Calculated properties

Within PET-OMAD-S (machine-learned potential), Zr3ReAl3Si2 (space group P-62m) (+2% uniaxial strain along [0001]) is found to have an energy relative to the unstrained cell of 3.328 meV/atom and a uniaxial stress, positive in tension of 3.125 GPa. Within HSE06+D3(BJ), C12Br8N4S2 (space group C2/m) (on the lattice of C12Cl8N4S2) (remark: doubtful: the gap is so narrow that the bands may be crossed or inverted) is found to have a calculated smallest direct gap of 0.047 eV. PdPtCo2 (space group P4/mmm) (spins alternating (100) planes) was studied in DFT (PBEsol), where its net magnetic moment equals 0.00 μB per atom. Within DFT (PBEsol), AlPd7 (space group P-1) (remark: without LO-TO splitting) is found to have a highest zone-center phonon frequency of 245 cm⁻¹. Cu2PtTa (space group Pmmn) was studied in EAM (force field) (remark: without LO-TO splitting), where its highest zone-center phonon frequency equals 236 cm⁻¹. TiPtO4 (space group P2/m) was studied in DFT (PBEsol), where its lattice constant a equals 4.550 Å, its lattice constant b equals 3.061 Å, its lattice constant c equals 4.567 Å, its density equals 8.014 g/cm³ and its mean distance to the nearest neighbour equals 1.966 Å. Ni4Au2CuAgPb8 (space group C2/m) (at 3 GPa) was studied in optB88-vdW, where its density of states within about 0.4 eV of the Fermi level equals 0.518 states/eV per atom. MnMgSe2 (space group P-4m2) (at 1.5 GPa) was studied in DFT (r2SCAN), where its largest spin moment on one atom equals 4.301 μB. Within hybrid DFT (HSE06), V2OH2F2 (space group C2/c) (+2.4% shear strain between [010] and [001]) is found to have a calculated band gap of 2.78 eV. Ru2CrY2 (space group Immm) was studied in DFT (r2SCAN), where its formation energy equals -0.15 eV per atom. Within hybrid DFT (HSE06), Al2WNb3C2 (space group P3m1) (remark: without LO-TO splitting) is found to have a highest zone-center phonon frequency of 674 cm⁻¹. Within rev-vdW-DF2, KSbI4 (space group C2/m) (+1.5% biaxial strain in the (100) plane) is found to have a calculated smallest direct gap of 1.517 eV. Within DFT (PBEsol), NpSi2 (space group C2/c) (+4.5% biaxial strain in the (001) plane) is found to have a net magnetic moment of 0.00 μB per atom. SnMg2SiAs4 (space group I-4) (+2% biaxial strain in the (100) plane, other dimensions held) was studied in DFT (r2SCAN), where its calculated smallest direct gap equals 1.325 eV. ordered In0.6Ga0.4P (space group I-4m2) was studied in DFT (PBEsol), where its calculated smallest direct gap equals 0.811 eV. Within r2SCAN+D3(BJ), C4H4N8O2 (space group P2_1/c) (remark: doubtful) is found to have a hole mass (harmonic mean over directions) of 3.108 m_e. ordered MnIn0.5Al0.5 (space group P4/mmm) was studied in optB86b-vdW (remark: doubtful: the cells may differ in a second way, such as a distortion that only some of them made, so their differences needn't come from the stated change), where its largest spin moment on one atom equals 2.452 μB. Within rev-vdW-DF2, GeSb4S7 (space group P-3m1) is found to have a hole mass (harmonic mean over directions) of 0.357 m_e. Within hybrid DFT (HSE06), RuTi2Si2 (space group P4/mbm) (-2.4% uniaxial strain along [100]) is found to have a calculated band gap of 0.00 eV. Cs3K2AuAs2 (space group R-3m) was studied in DFT (PBEsol), where its volume equals 35.2 Å³ per atom. Within GW (G0W0@PBEsol), ordered Ta1.5Nb0.5O5 (space group P1) is found to have a calculated band gap of 4.38 eV. Y4Co2Sn5 (space group C2/m) was studied in DFT (r2SCAN), where its volume equals 23.2 Å³ per atom. TaNb4 (space group C2/m) (on the lattice of ZrNb4) was studied in r2SCAN+rVV10, where its calculated band gap equals 0.00 eV. Within DD-RSH-CAM, C8H18As2O4 (space group C2/m) (at 4 GPa) is found to have a calculated band gap of 7.15 eV. Al2In3N4Sb (space group R3m) was studied in SevenNet-l3i5 (machine-learned potential), where its bulk modulus equals 90 GPa. HgPbF6 (space group R-3) was studied in hybrid DFT (HSE06) (remark: doubtful: it relaxed to a cell whose proportions differ from the given one's by over 8%), where its calculated smallest direct gap equals 2.959 eV. Cu7V (space group Fm-3m) was studied in r2SCAN+rVV10, where its net magnetic moment equals 0.38 μB per atom. Within HSE06+D3, ZrHfSeO5 (space group Pm) (-0.5% uniaxial strain along [010]) is found to have a calculated smallest direct gap of 1.964 eV, an energy relative to the unstrained cell of 0.301 meV/atom and a uniaxial stress, positive in tension of -1.485 GPa. Within DFT (r2SCAN), ZnBa3P2O (space group P4/mmm) (at 1.5 GPa) is found to have a hole mass (harmonic mean over directions) of 0.364 m_e. Cd2CaP2 (space group P-3m1) (-1% biaxial strain in the (0001) plane) was studied in DFT (LDA), where its volume equals 20.7 Å³ per atom. When unstrained Cd2CaP2 (P-3m1) is measured, the volume is 22.28 Å³/atom (diffraction). Cu8Pd (space group I4/mmm) (+2.4% uniaxial strain along [001]) was studied in DFT (r2SCAN), where its energy relative to the unstrained cell equals 1.595 meV/atom and its uniaxial stress, positive in tension equals 2.220 GPa. Cu2Pt3Co2 (space group R3m) was studied in EAM (force field), where its elastic constant C44 equals 47.94 GPa, its Poisson's ratio (Hill average) equals 0.366, its longitudinal speed of sound in a polycrystal equals 4.116 km/s, its transverse speed of sound in a polycrystal equals 1.895 km/s and its elastic Debye temperature equals 270.2 K.